Simulation summary

[SevenNet-l3i5 (machine-learned potential)] orthorhombic ordered Hf₀.₂₅Zr₀.₂₅Ti₀.₅O₂ (space group C222, no. 21): formation energy from the elements = -3.22 eV atom⁻¹
[DFT-HSE06] hexagonal Ca₂H₃NO₆ (space group P6̄2m, no. 189): calculated band gap = 4.69 eV
[HSE06@PBE] As4P3Br3, sheet (remark: doubtful): ionisation energy = 5.78 eV
[EAM (force field)] hexagonal PtAu (space group P6̄m2, no. 187), +1% uniaxial strain along [0001]: V/N = 16.1 A^3/atom
[DFT (LDA)] PtSSe, 2D slab: mean 2D Young's modulus = 74.41 N/m
[DFT-PBE] trigonal Te (space group P3121), -1% biaxial strain in the (0001) plane (remark: without LO-TO splitting): highest optical phonon frequency at Γ = 128 cm^-1 [observed: unstrained Te (crystalline tellurium, P3121): highest zone-centre phonon = 142 cm⁻¹ (Raman scattering)]
[DFT-PBEsol] MnCl2, sheet, on the lattice of MgCl2: total magnetic moment per atom = 1.67 μ_B/atom
[MACE-MPA-0 (machine-learned potential)] Sn3Si4Ge7 (space group R3m), R3m order with 29% unlike pairs: formation energy from the elements = 0.08 eV atom⁻¹
[SCAN] ZnTe (space group F-43m), +1.5% biaxial strain in the (001) plane: energy difference ΔE with respect to the unstrained lattice = 2.536 meV atom⁻¹, avg. in-plane stress (+ = tension) = 1.007 GPa
[PET-OMat-S (machine-learned potential)] tetragonal Ni₄CuAl₃ (space group P4/mmm, no. 123): single-crystal elastic constant C44 = 121.8 GPa
[optB88-vdW] SiGe7 (space group P-43m), +1.6% biaxial strain in the (111) plane: calculated band gap = 0.00 eV
[DFT-PBE] monoclinic Al₂HgSn (space group Cm, no. 8) (remark: doubtful): mean carrier speed at the Fermi energy = 10.12 10⁵ m/s
[DFT-PBEsol] tetragonal Hf₅TiN₆ (space group P4/mmm, no. 123), -1% uniaxial strain along [100]: calculated band gap = 0.00 eV
[DFT-PBEsol] hexagonal Au₂BiSn (space group P6̄m2, no. 187): calculated band gap = 0.00 eV
[DFT-PBEsol] MnFe3Co4 (space group Cm), +2.4% biaxial strain in the (001) plane: lattice constant a = 4.964 Å, b-axis lattice constant = 8.083 Å, cell parameter along the c axis = 4.806 Å, theoretical density = 8.445 g/cm3, average nearest-neighbor distance = 2.396 Å, minimum first-shell distance around Fe = 2.399 Å
[DFT-PBE] CdZnSe2 (space group P3m1) (remark: without LO-TO splitting): highest optical phonon frequency at Γ = 223 cm^-1
[PET-OMat-S (machine-learned potential)] monoclinic ordered In₀.₇₅Sc₀.₂₅N (space group Pm, no. 6), on the lattice of In3AlN4: Voigt–Reuss–Hill shear modulus = 47.72 GPa, Young's modulus (Voigt–Reuss–Hill average) = 131.0 GPa, VRH Poisson's ratio = 0.372, polycrystalline P-wave velocity = 6.083 km/s, shear sound speed (polycrystalline) = 2.742 km/s, Debye temperature derived from elastic moduli = 377.0 K
[DFT (LDA)] rhombohedral CrFeCl₃Br₃ (space group R3, no. 146): conduction-band effective mass = 2.71 m_0
[DFT-r2SCAN] Sc2O3 (space group R-3c), -3% uniaxial strain along [1-100] (remark: without LO-TO splitting): highest optical phonon frequency at Γ = 662 cm^-1 [observed: unstrained Sc2O3 (Ia-3): highest zone-centre phonon = 669 cm⁻¹ (powder, Raman)]
[r2SCAN+SOC] cubic LiZnAuSn (space group F4̄3m, no. 216), at 1.5 GPa: V/N = 17.0 A^3/atom
[rigid-ion Morse (force field)] orthorhombic Ba₂SrTi₃O₉ (space group Amm2, no. 38), -2.4% biaxial strain in the (001) plane (remark: doubtful): energy difference ΔE with respect to the unstrained lattice = 16.61 meV atom⁻¹, avg. in-plane stress (+ = tension) = -9.141 GPa
[DFT-PBE] hexagonal Hf₉WCr₃P (space group P6₃/mmc, no. 194): largest atomic spin magnetic moment = 0.000 Bohr magnetons
[MACE-MPA-0 (machine-learned potential)] rhombohedral ordered Mg₀.₅Zn₀.₅Ge₀.₅Si₀.₅O₃ (space group R3, no. 146): V/N = 9.7 A^3/atom
[AM05] rhombohedral indium gallium zinc oxide (InGaZnO₄) (space group R3m, no. 160), -1% uniaxial strain along [11-20] (remark: doubtful): hole effective mass (harmonic mean over directions) = 1.032 m_0
[MACE-MPA-0 (machine-learned potential)] monoclinic Cd₃In₂SiO₈ (space group Cm, no. 8): frequency of the lowest Γ-point optical mode (negative values denote imaginary frequencies) = 32.26 cm^-1
[DFT-PBE] tetragonal MgLu₂O₄ (space group I4/mmm, no. 139): conduction-band effective mass = 0.34 m_0
[r2SCAN+rVV10] orthorhombic ordered PbS₀.₂₅Se₀.₇₅ (space group Pmm2, no. 25), started as Pmm2 (remark: doubtful): hole effective mass (harmonic mean over directions) = 0.134 m_0
[DFT-PBE] Li2MgSb (space group P4/mmm): bulk modulus B = 36 GPa
[DFT-PBEsol] spinel germanium(IV) nitride, +3% uniaxial strain along [001]: energy difference ΔE with respect to the unstrained lattice = 7.604 meV atom⁻¹, uniaxial stress σ (positive in tension) = 8.447 GPa
[DFT (LDA)] trigonal ordered MoSe₁.₅Te₀.₅ (space group P3̄m1, no. 164) (remark: doubtful: it includes the strain energy of another functional's geometry): formation energy from the elements = -0.60 eV atom⁻¹
[PET-OMAD-S (machine-learned potential)] cubic Sr₆N₂BiP (space group Fm3̄m, no. 225): bulk modulus B = 43 GPa
[MACE-MPA-0 (machine-learned potential)] trigonal SnPb₃C₄ (space group P3m1, no. 156): Voigt–Reuss–Hill shear modulus = 41.71 GPa, Young's modulus (Voigt–Reuss–Hill average) = 107.9 GPa, single-crystal elastic constant C11 = 145.2 GPa, single-crystal elastic constant C12 = 71.60 GPa, single-crystal elastic constant C13 = 40.92 GPa, single-crystal elastic constant C33 = 187.6 GPa